{"compound": "LaAgBiF", "space_group": "P4/nmm", "method": "PBEsol", "cell volume per atom [Å3/atom]": 21}
{"compound": "ZrSiS4", "space_group": "I41/amd", "method": "PBEsol", "compression modulus [GPa]": 89}
{"compound": "PdSrS2O", "space_group": "Cmcm", "method": "HISS+SOC", "remark": "doubtful: it relaxed to a cell whose proportions differ from the given one's by over 8%", "theoretical band-gap energy [eV]": 0.9}
{"compound": "MnPt7 intermetallic", "space_group": "I4/mmm", "method": "r2SCAN", "remark": "doubtful: it includes the strain energy of another functional's geometry", "heat of formation [eV atom⁻¹]": -0.3}
{"compound": "BiSn2SbTe5", "space_group": "P1", "system": "P1-type order, 33% pairs of dissimilar atoms", "method": "r2SCAN", "heat of formation [eV atom⁻¹]": -0.2}
{"compound": "CoAg2Ni6Cu6 intermetallic", "space_group": "Fmm2", "system": "P = 6 GPa", "method": "EAM (force field)", "cell volume per atom [Å3/atom]": 12}
{"compound": "Sc4AsTe4", "space_group": "I4/m", "method": "WC", "remark": "doubtful: it includes the strain energy of another functional's geometry", "heat of formation [eV atom⁻¹]": -1.2}
{"compound": "Sn3Ge7Si2", "space_group": "Cm", "method": "rev-vdW-DF2", "theoretical band-gap energy [eV]": 0.0}
{"compound": "Mg2ZnO3 (magnesium zinc oxide)", "space_group": "I4/mmm", "system": "-1% isotropic strain within the (100) plane", "method": "LDA", "strain energy [meV per atom]": 2.285, "mean in-plane stress (negative in compression) [GPa]": -3.947}
{"compound": "Pt4AgPdSi2 (platinum silver palladium silicide)", "space_group": "Cm", "method": "PBEsol", "electronic density of states near the Fermi level (within about 0.2 eV) [states/eV per atom]": 0.365}
{"compound": "VSn intermetallic", "space_group": "P2_13", "method": "r2SCAN", "Voigt-Reuss-Hill Poisson ratio ν_VRH": 0.417, "longitudinal acoustic velocity (polycrystalline average) [km/s]": 4.527, "isotropic aggregate VS [km/s]": 1.707, "θD from elastic constants [K]": 221.4}
{"compound": "hexagonal SrNiO3", "space_group": "P63/mmc", "system": "at 3 GPa", "method": "PBEsol", "harmonic mean of the directional hole effective masses [m₀]": 3.188, "median photon energy of the optical transitions [eV]": 2.991}
{"compound": "TaTiSi", "space_group": "P4/nmm", "method": "PBEsol", "heat of formation [eV atom⁻¹]": -0.6}
{"compound": "TiIrSi", "space_group": "Pnma", "system": "at 5 GPa", "method": "LDA", "theoretical band-gap energy [eV]": 0.0}
{"compound": "W2Nb3Ni", "space_group": "Pmmm", "method": "optB88-vdW", "electronic density of states near the Fermi level (within about 0.2 eV) [states/eV per atom]": 0.872}
{"compound": "Fe4TiSi3 (iron titanium silicide)", "space_group": "P4/mmm", "method": "AM05", "theoretical band-gap energy [eV]": 0.0}
{"compound": "MoCu5", "space_group": "P-62m", "system": "on the lattice of MoPd5", "method": "SevenNet-l3i5 (machine-learned potential)", "compression modulus [GPa]": 51}
{"compound": "RuIrCuZn", "space_group": "F-43m", "method": "PET-OMat-S (machine-learned potential)", "cell volume per atom [Å3/atom]": 14}
{"compound": "Ba2LaRuO6 (barium lanthanum ruthenium oxide)", "space_group": "R-3", "system": "[0001] axis strained uniaxially by +1%", "method": "PBEsol", "largest atomic spin magnetic moment [μB]": 1.500, "strain energy [meV per atom]": 0.442, "uniaxial stress σ (positive in tension) [GPa]": 0.965, "lab value": "unstrained Ba2LaRuO6 (P-1): ordered moment = 1.96 μB (powder, for Ru, neutron diffraction)"}
{"compound": "AuCl3 (gold chloride)", "space_group": "P2_1/c", "system": "+2% isotropic strain within the (001) plane", "method": "rev-vdW-DF2", "remark": "doubtful", "harmonic mean of the directional hole effective masses [m₀]": 2.379}
{"compound": "Ti5Pt4Al intermetallic", "space_group": "P4/mmm", "method": "PBEsol", "frequency of the lowest Γ-point optical mode (negative values denote imaginary frequencies) [cm^-1]": 51.51}
{"compound": "SbOBr", "space_group": "P4/nmm", "system": "+4.5% biaxial strain in the (001) plane, other dimensions held", "method": "vdW-DF-cx", "remark": "doubtful: it relaxed to a cell whose proportions differ from the given one's by over 8%", "effective mass of electrons [m₀]": 0.33}
{"compound": "Pt5ZnP (platinum zinc phosphide)", "space_group": "P4/mmm", "system": "P = 2.5 GPa", "method": "OFR2", "electronic density of states near the Fermi level (within about 0.2 eV) [states/eV per atom]": 0.435}
{"compound": "SnFeLaBaO6", "space_group": "Pc", "method": "PBEsol", "remark": "not the ground state", "effective mass of electrons [m₀]": 2.08}
{"compound": "Ge3SiC2", "space_group": "Cm", "system": "P = 7.5 GPa", "method": "PBEsol", "electronic density of states near the Fermi level (within about 0.2 eV) [states/eV per atom]": 0.130}
{"compound": "CdHgSTe", "space_group": "R3m", "system": "-1% isotropic strain within the (0001) plane", "method": "Stillinger-Weber (force field)", "frequency of the lowest Γ-point optical mode (negative values denote imaginary frequencies) [cm^-1]": 55.84}
{"compound": "ilmenite TiNiO3", "method": "r2SCAN", "remark": "not the ground state", "largest atomic spin magnetic moment [μB]": 1.656, "lab value": "ordered moment = 2.3 μB (for Ni, neutron diffraction)"}
{"compound": "CrTe2F", "space_group": "R-3m", "method": "MS-B86bl", "net magnetic moment μ [Bohr magnetons per atom]": 0.7}
{"compound": "Cu2BeGeSe4", "space_group": "I-4", "method": "LDA", "heat of formation [eV atom⁻¹]": -0.4}
{"compound": "Y2Sc2InN5 (yttrium scandium indium nitride)", "space_group": "C2", "method": "PBEsol", "heat of formation [eV atom⁻¹]": -1.5}
{"compound": "Ti4CuAgPtNi", "space_group": "Pmm2", "method": "EAM (force field)", "remark": "doubtful: it relaxed to a cell whose proportions differ from the given one's by over 8%", "compression modulus [GPa]": 124}
{"compound": "Sc2S (scandium sulfide)", "space_group": "P6_3mc", "method": "PBEsol", "electronic density of states near the Fermi level (within about 0.2 eV) [states/eV per atom]": 0.883}